Computed values

compound & symmetry & system & method & remark & result & experimental value \\
\hline
FeCoNi2 & R-3m & - & r2SCAN meta-GGA & doubtful: it includes the strain energy of another functional's geometry & formation energy per atom 0.01 eV per atom & - \\
sodium lithium fluoride NaLi2F3 & P21/m, #11 & - & PBE+D4 & - & computed E_gap 7.53 eV & - \\
Co-Ag-Cu compound CoAgCu2 & Pmm2, #25 & +1.6% uniaxial strain along [001] & AM05 & - & net magnetization 0.38 μB/atom & - \\
Cd5S3SeTe & Imm2, #44 & at 4 GPa & HSE06+D3(BJ) & - & computed E_gap 1.52 eV & - \\
La-123 (La-123) & - & +0.8% biaxial strain in the (001) plane & WC & doubtful & DOS within ~0.4 eV of EF 0.377 states/eV per atom & - \\
NbSiC2 & P63mc & -0.8% uniaxial strain along [11-20] & GGA-PBE & - & cell volume per atom 12.4 A^3/atom & - \\
zinc bismuth titanium oxide ZnBi2TiO6 & R3, #146 & - & GGA-PBEsol & - & cell volume per atom 12.6 A^3/atom & - \\
tetradymite-type Sb2SeTe2 & - & -1.6% biaxial strain in the (0001) plane & PBE+D3(BJ) & without LO-TO splitting & highest optical phonon frequency at Γ 184 cm⁻¹ & unstrained Sb2SeTe2 (rhombohedral tetradymite-type, R-3m): highest zone-centre phonon 168 cm⁻¹ (300 K, polarised micro-Raman) \\
silver chromium disulfide & C2/m, #12 & - & GGA-PBEsol & - & minimum first-shell coordination distance d_min of S 2.343 Å; largest S–ligand distance in the first coordination shell 2.349 Å & - \\
Pb2Si4C3Ge3 & P3m1, #156 & - & rev-vdW-DF2 & - & a 3.419 Å; unit cell dimension c 21.35 Å; density 5.998 g/cc; average nearest-neighbor distance 2.152 Å; minimum first-shell coordination distance d_min of Ge 2.296 Å; largest Ge–ligand distance in the first coordination shell 2.800 Å & - \\
Sc6InB2Sb & P4/mmm, #123 & - & GGA-PBEsol & - & DOS within ~0.2 eV of EF 0.303 states/eV per atom & - \\
cadmium cobalt oxide CdCoO3 & Pm-3m, #221 & - & LAK & doubtful: it includes the strain energy of another functional's geometry & formation energy per atom -1.00 eV per atom & - \\
palladium selenide Pd4Se & P-421c, #114 & -0.5% biaxial strain in the (001) plane & PET-OMAD-S (machine-learned potential) & - & cell volume per atom 15.3 A^3/atom & - \\
Hf3Si3N8 & Pm, #6 & - & r2SCAN meta-GGA & doubtful & hole effective mass mh* harmonically averaged over directions 1.598 mₑ & - \\
MgO & Fm-3m & - & MACE-MPA-0 (machine-learned potential) & - & G_VRH 114.3 GPa; VRH-averaged elastic modulus E 272.7 GPa; single-crystal elastic constant C11 265.5 GPa; single-crystal elastic constant C12 88.88 GPa; single-crystal elastic constant C44 135.9 GPa; VRH Poisson's ratio 0.192 & shear modulus 130.3 GPa (periclase, 298 K), Young's modulus 303.4 GPa (ceramic), C11 293 GPa (cubic, single crystal, 298 K), C12 95.4 GPa (rocksalt, single crystal, Brillouin scattering), C44 148 GPa (single crystal, 298 K, adiabatic), Poisson's ratio 0.175 \\
w-boron nitride & P63mc, #186 & +1% uniaxial strain along [0001] & PBE0@PBE & - & computed E_gap 7.22 eV & unstrained BN (h-BN, P63/mmc): band gap 5.9 eV (approximate) \\
Pb3Sn3STe5 & Pmmm, #47 & +1.5% uniaxial strain along [001] & r2SCAN meta-GGA & - & cell volume per atom 32.6 A^3/atom & - \\
InAlAs2 & Pmn21 & - & r2SCAN meta-GGA & - & density 4.753 g/cc; average nearest-neighbor distance 2.495 Å; a 4.157 Å; lattice constant b 8.337 Å; unit cell dimension c 5.880 Å; mean distance between the indium site and the 4 closest atoms 2.629 Å & - \\
SnSi3C4 & Cm & - & GGA-PBEsol & - & a 11.86 Å; lattice constant b 3.190 Å; unit cell dimension c 5.544 Å; density 4.479 g/cc; average nearest-neighbor distance 1.916 Å; lattice angle β of the conventional cell 117.5 degrees & - \\
cobalt dioxide & - & two-dimensional structure, +3.2% uniaxial strain in its plane, at right angles to a shortest lattice vector & r2SCAN meta-GGA & - & ionisation energy 8.12 eV & - \\
ScTlMo2O8 & P-3m1 & +2.4% uniaxial strain along [0001] & GGA-PBEsol & doubtful & conduction-band effective mass 1.31 mₑ & - \\
W-Mo compound W4Mo3 & C2/m, #12 & +1.5% uniaxial strain along [001], other dimensions held & PET-OMat-S (machine-learned potential) & - & E(ε) − E(0) 4.946 meV/atom; longitudinal stress in uniaxial tension (+) or compression (−) 6.489 GPa & - \\
Sn2Ge3Se5 & C2/m, #12 & +2% biaxial strain in the (001) plane & GGA-PBEsol & - & E(ε) − E(0) 6.414 meV/atom; ⟨σ∥⟩ (tension positive) 2.214 GPa & - \\
cobalt(II) telluride & P63/mmc, #194 & - & GGA-PBEsol & - & DOS within ~0.4 eV of EF 0.884 states/eV per atom & - \\